First-principles data

Task: estimate the HSE12+SOC result for Fr3RbAu4 [#47].
Answer: computed bandgap 0.90 eV

Task: estimate the DFT (PBEsol) result for Pd4Ni3Sn2 [#12].
Answer: computed bandgap 0.00 eV

Q: What does HSE06+D3 give for C7H5N [Pc]?
A: The computed bandgap is 4.63 eV.

Task: estimate the r2SCAN meta-GGA result for Hf4ZrFe5 [P4/mmm].
Answer: computed bandgap 0.00 eV

Task: estimate the PBEsol+DMFT result for LuNi2TaO6 [#146].
Answer: computed bandgap 4.01 eV

Q: What does r²SCANh give for SrPbSn2O6 [I-42m]?
A: The computed bandgap is 3.00 eV.

Task: estimate the HSE03 result for Pb5Bi2OSe [#123].
Answer: computed bandgap 0.00 eV

Task: estimate the HSE06 hybrid DFT result for SrNi2Ga2 [#129].
Answer: computed bandgap 0.00 eV

Task: estimate the DD-RSH-CAM result for O3-NaScO2 (+4.5% shear strain between [0001] and [1-100]).
Answer: computed bandgap 7.58 eV

Task: estimate the PBEsol+SOC result for Zr2MnIn [#123] (at 7.5 GPa).
Answer: computed bandgap 0.00 eV

Q: What does HSE12 give for La3SnC2 [#139]?
A: The computed bandgap is 0.00 eV.

Task: estimate the DFT-LDA result for Ni3Sn4 [#12] (-2.4% uniaxial strain along [100]).
Answer: computed bandgap 0.00 eV
Measurements on unstrained Ni3Sn4 (C2/m) find a band gap of 0 eV (metallic, no gap).

Q: What does optB88-vdW give for C5H13Cl3N2Zn [#4] (at 4 GPa)?
A: The computed bandgap is 5.67 eV.

Task: estimate the DFT (PBEsol) result for Fe3Ag5CoNi [#6].
Answer: computed bandgap 0.00 eV

Q: What does TM give for Ga2AlN2As [#156] (remark: doubtful: the cell isn't fully relaxed)?
A: The computed bandgap is 0.00 eV.

Q: What does PBEsol+DMFT give for Ca2RuPdZn [Imm2]?
A: The computed bandgap is 0.00 eV.

Q: What does HSE06 hybrid DFT give for Os4O5 [#63]?
A: The computed bandgap is 0.00 eV.

Q: What does r2SCAN meta-GGA give for NbCu2CoAl2 [Pmma] (+2% uniaxial strain along [010])?
A: The computed bandgap is 0.00 eV.

Q: What does WC give for Ba2HfO4 [I4/mmm] (-1% biaxial strain in the (110) plane)?
A: The computed bandgap is 3.34 eV.

Task: estimate the HSE06 hybrid DFT result for NaCrHfTe4 [#8] (spins ferromagnetic).
Answer: computed bandgap 0.52 eV

Q: What does WC give for Cs2GeClBr3 [#71]?
A: The computed bandgap is 1.36 eV.

Q: What does HSE06 hybrid DFT give for chalcopyrite-type zinc silicon phosphide (-0.8% biaxial strain in the (001) plane)?
A: The computed bandgap is 2.10 eV.
As measured, ZnSiP2 (chalcopyrite, I-42d) has a band gap of 2.13 eV (300 K, pseudodirect, undoped).

Task: estimate the HSE06 hybrid DFT result for Mg7CuO8 [#123] (remark: doubtful).
Answer: computed bandgap 1.00 eV

Task: estimate the HISS result for In4Pd6SnPb [#12].
Answer: computed bandgap 0.00 eV

Q: What does DFT-LDA give for SO3 (sulfur trioxide) [#63] (remark: doubtful: it relaxed to a cell whose proportions differ from the given one's by over 8%)?
A: The computed bandgap is 3.12 eV.

Q: What does HISS give for IrGe4 [#152] (-4.5% biaxial strain in the (0001) plane)?
A: The computed bandgap is 0.00 eV.

Q: What does HSE06 hybrid DFT give for spinel titanium disulfide (-2.4% uniaxial strain along [001])?
A: The computed bandgap is 0.18 eV.
In the lab, unstrained TiS2 (CdI2 type, P-3m1) shows a band gap of 0.3 eV (single crystal).

Task: estimate the HSE06 hybrid DFT result for Ni6AlSe2 [#107].
Answer: computed bandgap 0.00 eV

Task: estimate the M06-SX result for MgHf2Ni4Al [#164].
Answer: computed bandgap 0.00 eV

Task: estimate the HSE06 hybrid DFT result for Cd2Hg3S5 [R3m].
Answer: computed bandgap 0.95 eV

Q: What does HSE06 hybrid DFT give for BaHfN2 [#129] (remark: doubtful: two programs disagree under PBEsol)?
A: The computed bandgap is 2.30 eV.
Measurements on BaHfN2 (P4/nmm) find a band gap of 2.17 eV (polycrystal, optical absorption edge).

Task: estimate the rev-vdW-DF2 result for GeSn3S6Te2 [#156] (+1.12% shear strain between [11-20] and [1-100]).
Answer: computed bandgap 0.00 eV